Computed values

compound & symmetry & system & method & remark & result & experiment \\
\hline
gamma-copper(I) bromide & - & - & DFT-LDA & - & shear modulus (isotropic average) 14.2 GPa; orientation-averaged Young's modulus 39.6 GPa; Poisson's ratio of a randomly oriented polycrystal 0.397; elastic stiffness constant C$_{11}$ 74.5 GPa; elastic stiffness constant C$_{12}$ 59.0 GPa; elastic stiffness constant C$_{13}$ 59.0 GPa & C11 43.5 GPa, C12 34.9 GPa \\
Ba3InS4Cl & I4/mcm & on the r2SCAN+rVV10 structure & r2SCANh & - & computed E$_{g}$^dir 4.03 eV & - \\
ScSI & Pmmn & - & revPBE+D3 & it relaxed far from the starting structure & computed E$_{g}$^dir 1.59 eV & - \\
titanite (calcium titanium silicate) & C2/c & - & rev-vdW-DF2 & - & elastic stiffness constant C$_{33}$ 241 GPa; elastic stiffness constant C$_{44}$ 49.7 GPa; elastic stiffness constant C$_{66}$ 63.6 GPa & - \\
NaCl-type barium oxide & - & - & rev-vdW-DF2 & - & shear modulus (isotropic average) 37.8 GPa; orientation-averaged Young's modulus 97.0 GPa; Poisson's ratio of a randomly oriented polycrystal 0.283; elastic stiffness constant C$_{11}$ 133 GPa; elastic stiffness constant C$_{12}$ 45.6 GPa; elastic stiffness constant C$_{13}$ 45.6 GPa & shear modulus 36.79 GPa (rock salt, 296 K, adiabatic, Hill average of single-crystal constants, ultrasonic pulse), Poisson's ratio 0.297 (rock salt, 298 K, adiabatic, Hill average of single-crystal constants, ultrasonic pulse), C11 121 GPa (rocksalt), C12 50 GPa (experimental value quoted from Madelung's handbook) \\
blythite (Mn$_{5}$Si$_{3}$O$_{12}$) & - & - & DFT (PBEsol) & in its own antiferromagnetic order & magnetic moment per atom 0.00 μB per atom & - \\
CdO & Fm-3m & - & HSE06 hybrid DFT & - & computed E$_{g}$^dir 2.26 eV & smallest direct gap 2.2 eV \\
Mn3O4 & I41/amd & - & BEEF-vdW & - & shear modulus (isotropic average) 42.6 GPa; orientation-averaged Young's modulus 113 GPa; Poisson's ratio of a randomly oriented polycrystal 0.329; elastic stiffness constant C$_{11}$ 232 GPa; elastic stiffness constant C$_{12}$ 74.8 GPa; elastic stiffness constant C$_{13}$ 78.3 GPa & - \\